{"compound": "LiZnGaF6", "space_group": "P-31c", "method": "r2SCAN+U", "total magnetic moment per atom [μ_B/atom]": 0.00}
{"compound": "monoclinic europium orthoniobate", "space_group": "P2/c", "measured": "EuNbO4 (C2/c): optical gap = 4.73 eV (from a fit that allows for excitons, at an unstated temperature, by diffuse reflectance, on a powder)", "method": "DFT (r2SCAN)", "computed band gap [eV]": 0.77}
{"compound": "cubic HfAuAl intermetallic", "space_group": "F-43m", "method": "DFT (r2SCAN)", "computed band gap [eV]": 0.82}
{"compound": "rhombohedral caesium hexachloroniobate(V)", "space_group": "R-3m", "method": "DD-r2SCANH with spin-orbit coupling", "computed band gap [eV]": 4.26}
{"compound": "orthorhombic Sr2Co2O5 (strontium cobalt oxide)", "space_group": "Pmmm", "method": "r2SCAN linear response, mean field", "linear-response MFA antiferromagnetic transition temperature T_N [K]": 1204}
{"compound": "monoclinic PtSCl", "space_group": "C2/m", "method": "r2SCAN+D4", "volume per atom [Å^3/atom]": 22.2}
{"compound": "cubic sodium antimony hexafluoride", "space_group": "Fm-3m", "method": "DD-r2SCANH with spin-orbit coupling", "excess of the smallest direct bandgap over the fundamental bandgap at the DD-r2SCANH level [eV]": 0.00}
{"compound": "cubic K3TaTe4 (potassium tantalum telluride)", "space_group": "I-43m", "method": "DFT (r2SCAN)", "calculated density [g/cc]": 4.25, "E_coh per atom [eV atom⁻¹]": 3.41}